DFT results

GW (G0W0@PBE) predicts that trigonal lanthanum yttriate (P3m1) has a calculated minimum direct band gap of 6.180 eV.
GGA-PBEsol predicts that tetragonal TaNiGa₂ (I4/mmm) (on the lattice of TaNiAl2) has a near-Fermi-level density of states (DOS, window half-width ≈ 0.2 eV) of 1.054 states/eV per atom, a ⟨vF⟩ of 2.419 10⁵ m/s and a largest atomic spin magnetic moment of 0.000 μ_B.
CHGNet 0.3.0 (machine-learned potential) predicts that Ag2TaNbO6 (R3) (+2.4% biaxial strain in the (11-20) plane) has an E_strain of 6.594 meV/atom and an average in-plane stress (tensile positive) of 3.286 GPa.
GGA-PBE predicts that hexagonal BaSrMn₂O₆ (P-6m2) has a largest atomic spin magnetic moment of 2.639 μ_B.
GGA-PBEsol gives a two-dimensional structure of Ge₂Al₂S₅ a near-Fermi-level density of states (DOS, window half-width ≈ 0.2 eV) of 0.045 states/eV per atom.
LDA predicts that monoclinic GeSi₂N₄ (P2₁/m) has a hole conductivity effective mass (directional harmonic mean) of 1.126 m_e.
PET-OMAD-S (machine-learned potential) predicts that orthorhombic dinickel silicide (Pnma) (+1% uniaxial strain along [001]) has a volume per atom of 10.7 A^3/atom. In the lab, unstrained Ni2Si (Pnma) shows a volume of 10.87 Å³/atom (diffraction).
EAM (force field) gives tetragonal TiNiCu₂Al₈ (P422) (-1.2% biaxial strain in the (110) plane) a volume per atom of 16.6 A^3/atom.
MACE-MPA-0 (machine-learned potential) predicts that orthorhombic Fe₂Co₂PdNi₃ (Pmm2) has a lowest zone-centre optic mode frequency (negative when imaginary) of 129.6 1/cm.
GGA-PBEsol predicts that EuGe2-type calcium disilicide (-2.25% biaxial strain in the (11-20) plane) has a volume per atom of 20.3 A^3/atom. Measurements on unstrained CaSi2 (P-3m1) find a volume of 22.25 Å³/atom (diffraction).
GGA-PBE gives orthorhombic IrCo₅ (Amm2) (+2% biaxial strain in the (100) plane, other dimensions held) a net magnetic moment μ of 1.42 μ_B/atom.
PBE+D3(BJ) gives hexagonal Mo₃ReS₈ (P-6m2) a cell length a of 3.145 Å, a cell parameter along the c axis of 24.00 Å, a density of 5.901 g/cm3, an average nearest-neighbor distance ⟨dNN⟩ of 2.398 Å, a shortest S–X distance (X in the first shell) of 2.397 Å and a longest S bond length in the first coordination shell of 2.400 Å.
HSE06 gives a two-dimensional structure of chromium silicon tritelluride a calculated electronic band gap of 1.09 eV.
GGA-PBEsol gives AlBiFe2O6 (R3) (+3% uniaxial strain along [0001]) a volume per atom of 11.0 A^3/atom.
PET-MAD-S 1.6 (machine-learned potential) predicts that wurtzite gallium(III) antimonide (P6₃mc) has a K0 of 49 GPa. In the lab, GaSb (zincblende, F-43m) shows a bulk modulus of 57.8 GPa.
LDA gives CuPt-type InGaAs₂ (+2.4% biaxial strain in the (0001) plane, other dimensions held) an E_strain of 13.14 meV/atom and an average in-plane stress (tensile positive) of 3.319 GPa.
PET-OMat-S+D3(BJ) (machine-learned potential) gives monoclinic BiSbTe₃ (Cm) (Cm order with 56% unlike pairs) a formation enthalpy of -0.17 eV per atom.
vdW-DF2 predicts that cubic RbKMg₂F₆ (Fm-3m) has a Poisson's ratio νH in the Hill approximation of 0.234, a longitudinal wave velocity of the polycrystalline aggregate of 6.148 km/s, a polycrystalline transverse sound velocity of 3.622 km/s and a Debye temperature derived from elastic moduli of 494.7 K.
GGA-PBE gives orthorhombic KScHf₂O₆ (Amm2) (at 2.5 GPa) a calculated minimum direct band gap of 3.633 eV.
GGA-PBE gives trigonal CuZn₅O₆ (P31m) a largest atomic spin magnetic moment of 0.562 μ_B.
r²SCAN predicts that MnCoNi2 (Pmmm) (-3.6% uniaxial strain along [100]) has a net magnetic moment μ of 0.00 μ_B/atom.
HSE06@PBE predicts that w-boron nitride (+0.5% uniaxial strain along [0001]) has a calculated electronic band gap of 6.57 eV. Experiment gives unstrained BN (phase not stated) a band gap of 6.4 eV (300 K, indirect).
PBEsol+U gives Zn2SeTe (P3m1) (-1.5% biaxial strain in the (11-20) plane, other dimensions held) an E_strain of 5.202 meV/atom and an average in-plane stress (tensile positive) of -2.135 GPa.
r²SCAN predicts that PbSiSe3 (R3m) (+1.6% biaxial strain in the (0001) plane) has a near-Fermi-level density of states (DOS, window half-width ≈ 0.2 eV) of 0.244 states/eV per atom.